Computed values

## Si4TeSe7 (P2)
HSE06 results
calculated min. direct gap: 2.95 eV
calculated E<sub>g</sub> (with SOC): 2.84 eV

## Pd3Pb2Te2 (Pmmn)
r2SCAN+rVV10 results
average volume per atom: 23.6 Å^3/atom
experimental value: volume = 23.04 Å³/atom (diffraction)

## VW4O12 (Immm)
r2SCAN results
total magnetic moment per atom: 0.00 μ_B/atom

## Ga<sub>12</sub>O<sub>17</sub> (No. 12)
r2SCAN results
mass density: 5.89 g/cm³
formation energy with respect to competing phases: 31 meV per atom
cohesive energy E<sub>c</sub>: 4.85 eV atom⁻¹

## AlCu<sub>2</sub>GaS<sub>2</sub>Se<sub>2</sub> (No. 5), neutral vacant Se site
r2SCAN results
net magnetic moment of the vacancy supercell relative to the pristine supercell: 0.00 μB

## As<sub>3</sub>Cu<sub>2</sub>Zr<sub>2</sub> (No. 194), (0001) facet
r2SCAN results
surface energy γ: 0.63 J m⁻²

## In<sub>3</sub>SeTe<sub>2</sub> (No. 139)
r2SCAN+rVV10 results
total magnetic moment per atom: 0.00 μ_B/atom

## AgK<sub>2</sub>SbTe<sub>3</sub> (No. 198)
r2SCAN+rVV10 results
average volume per atom: 36.7 Å^3/atom

## As<sub>8</sub>Ga<sub>2</sub>Ge<sub>3</sub>Zn<sub>3</sub> (No. 81)
r2SCAN+rVV10 results
G: 45 GPa
Young modulus: 112 GPa

## Li2HgZnGa2S6 (C2)
the study of doping limits (r2SCAN, against HSE06's band edges) results
p-type pinning level E<sub>pin</sub> − E<sub>VBM</sub>: 1.06 eV
n-type doping limit below the conduction band minimum: 0.94 eV
lesser of the p-type doping limit above E<sub>V</sub> and the n-type doping limit below E<sub>C</sub>: 0.94 eV

## Hg<sub>2</sub>I<sub>8</sub>Mo<sub>3</sub> (No. 2)
HSE06 results
calculated bandgap energy: 2.27 eV

## Cu2NiSiS4 (Fmm2), (112) surface
r2SCAN results
surface energy γ: 0.63 J m⁻²

## B<sub>3</sub>Os<sub>2</sub>RuZr<sub>3</sub> (No. 51)
r2SCAN results
G: 156 GPa
Young modulus: 386 GPa

## LiO<sub>3</sub>Sb (No. 148)
HSE06 results
calculated min. direct gap: 5.06 eV

## Cs<sub>3</sub>CuLi<sub>2</sub>Te<sub>3</sub> (No. 67)
HSE06 results
calculated min. direct gap: 2.40 eV
calculated E<sub>g</sub> (with SOC): 2.11 eV

## Pd<sub>6</sub>Rh<sub>2</sub>TeZn<sub>6</sub> (No. 99)
r2SCAN results
formation energy with respect to competing phases: 53 meV per atom

## As<sub>2</sub>CsGaLiRb (No. 57)
HSE06+D3 results
average volume per atom: 25.9 Å^3/atom

## Al<sub>6</sub>Be<sub>8</sub>Ge<sub>2</sub>Mg<sub>3</sub>N<sub>16</sub> (No. 12)
r2SCAN results
bulk modulus: 185 GPa

## Ge<sub>4</sub>Se<sub>4</sub>Te<sub>3</sub> (No. 147)
r2SCAN+rVV10 results
average volume per atom: 27.9 Å^3/atom

## IrOsSSbSeTe (No. 7), (0 1 0) facet
r2SCAN+rVV10 results
valence band maximum below the vacuum level: 5.25 eV

## OPb (No. 88)
HSE06 results
average volume per atom: 25.6 Å^3/atom
experimental value: OPb (P4/nmm): volume = 19.64 Å³/atom (diffraction)

## Tb2MgNi9Cu3B3 (R-3m)
r2SCAN results
remark: 4f moments left out
total magnetic moment per atom: 0.00 μ_B/atom

## Ba24IrO(BO2)(BO3)7P7 (Cm)
r2SCAN results
calculated bandgap energy: 0.76 eV

## Hg<sub>3</sub>Ni<sub>2</sub>Ti (No. 227), elements: metals
r2SCAN results
minimum swap energy ΔE<sub>swap</sub> over pairs of unlike atoms: 1.31 eV